When RbNa2H3 in Immm (-0.75% axial strain in the [001] direction) is calculated with DFT-LDA, the atomic volume is 16.6 Å3/atom.
When MoTe2 in P-6m2 (+3% biaxial strain in (0001), no Poisson relaxation) is calculated with rev-vdW-DF2, the theoretical direct gap Eg,dir is 0.856 eV. In the lab, unstrained MoTe2 (P63/mmc) shows a smallest direct gap of 1.03 eV (room-temperature photoluminescence).
We ran DFT (PBEsol) on Mg2HgZn3Te6 in P3m1 and found that its mh* (harmonic average over directions) is 0.207 mₑ, its shear modulus (VRH average) is 16.33 GPa, its Young's modulus (Voigt–Reuss–Hill average) is 43.48 GPa, its C11 is 66.00 GPa and its C12 is 32.78 GPa.
When Y3PBi2 in P-3m1 is calculated with DFT (PBEsol), the atomic volume is 27.2 Å3/atom.
We ran hybrid DFT (HSE06) on Ta3Rh in Fm-3m (remark: without LO-TO splitting) and found that its highest optical phonon frequency at Γ is 198 1/cm.
We ran DFT (PBEsol) on alpha-Ga2O3 in R-3c (+4.5% uniaxial strain along [1-100]) and found that its E_strain is 15.28 meV atom⁻¹ and its uniaxial tensile stress (negative in compression) is 10.79 GPa.
We ran B1WC on ZnGaAlS2O2 in C2 ((001) plane strained biaxially by +2%) and found that its theoretical energy gap is 2.55 eV.
When TaTiC2 in P4/mmm is calculated with DFT (r2SCAN), the phonon contribution to the basal-plane electrical resistivity at 300 K is 15.32 μΩ-cm, the ρc (phonon-limited, 300 K) is 14.42 μΩ-cm, the electron-phonon coupling constant λ is 0.520 and the mean free path le of conduction electrons at 300 K is 6.543 nm.